Computed values

Gd2Sn2O7 [Fd-3m]; r2SCAN; electron effective mass: 0.37 m_0
PbNa2TeSe [No. 63]; r2SCAN+rVV10; electron effective mass: 0.21 m_0
MnMg6S8 [No. 225]; r2SCAN; electron effective mass: 0.81 m_0
NbRhO4 [No. 109]; r2SCAN; electron effective mass: 2.70 m_0
Ag8SnSe6 [Pmn21]; r2SCAN; electron effective mass: 0.10 m_0 [measured: electron mass = 0.2 m_e (300 K, density-of-states mass from Seebeck and Hall data)]
AgGa(IO3)4 [P-1]; r2SCAN+rVV10; electron effective mass: 1.80 m_0
C16H16N4O [No. 2]; r2SCAN+rVV10; electron effective mass: 7.60 m_0
LiHg2GaS4 [I-42m]; r2SCAN; electron effective mass: 0.19 m_0
botallackite (dicopper chloride trihydroxide); r2SCAN+rVV10; electron effective mass: 4.70 m_0
Yb3P6O6N8 [No. 147]; r2SCAN; electron effective mass: 0.65 m_0
MgTeO4 [No. 30]; r2SCAN; electron effective mass: 0.41 m_0
Sn3SrS4 [No. 6]; r2SCAN+rVV10; electron effective mass: 0.31 m_0
MgK2Cl4 [No. 139]; r2SCAN+rVV10; electron effective mass: 0.43 m_0
Gd2SiCl2 [No. 164]; r2SCAN+rVV10; electron effective mass: 0.33 m_0
FeLi2O2 [No. 12]; r2SCAN+U; electron effective mass: 0.76 m_0
Pd4Ti2ZrSb4 [No. 121]; r2SCAN; electron effective mass: 1.60 m_0